Simulation summary

Formula	Space group	System	Functional	Remark	Work function [eV]	expt.
VCr₃ (110)	Cmcm	9.3 Å film	HSE06	-	4.0	-
Co₂Ni₂Cu	-	(101̄0)-oriented film, about 8 Å thick (on the ordered crystal's own axes), with Pd for the outermost Ni	HSE06	-	4.1	-
Ta₃Ni₂ (110)	I4/mmm	6.7 Å film	r2SCAN	-	4.6	-
Ir₂PdNi (112̄0)	R3̄m	5.4 Å film	SOGGA	-	5.1	-
1T-TaS₂	-	2D sheet, 3 layers	r²SCAN+D3(BJ)	-	5.1	TaS2 (P-3m1): work function 5.2 eV
V₂Fe (112̄0)	P3̄m1	8.1 Å film	PBEsol	-	4.7	-
SnGe3	R-3	(11-20) surface, 10.3 Å film	HISS	doubtful	4.8	-
Au₃Ge₂ (010)	P1̄	10.5 Å film	LDA	-	4.8	-
ZrReS₄	-	2D sheet	mBEEF	-	6.0	-
PdZnIn₄ (101)	P4/mmm	3.7 Å film	PBEsol	doubtful	4.1	-
Hf2ZnC	-	(10-10) film, about 8 Å thick (on the ordered crystal's own axes)	r2SCAN	-	3.8	-
DyCd₂ (112̄0)	P6/mmm	4.9 Å film	PBEsol	-	3.6	-
AuBi	-	(101̄0)-oriented film, about 12 Å thick, with Sb for the outermost Bi	HSE06	-	4.5	-
Y₃Ir (100)	Pnma	10.7 Å film	r²SCAN+SOC	-	3.1	-
ZrS	-	(100) film, about 9 Å thick, with Se for the outermost S	PBEsol	-	3.6	-
MoRhP (010)	Pnma	5.8 Å film	r²SCAN+rVV10	-	4.8	-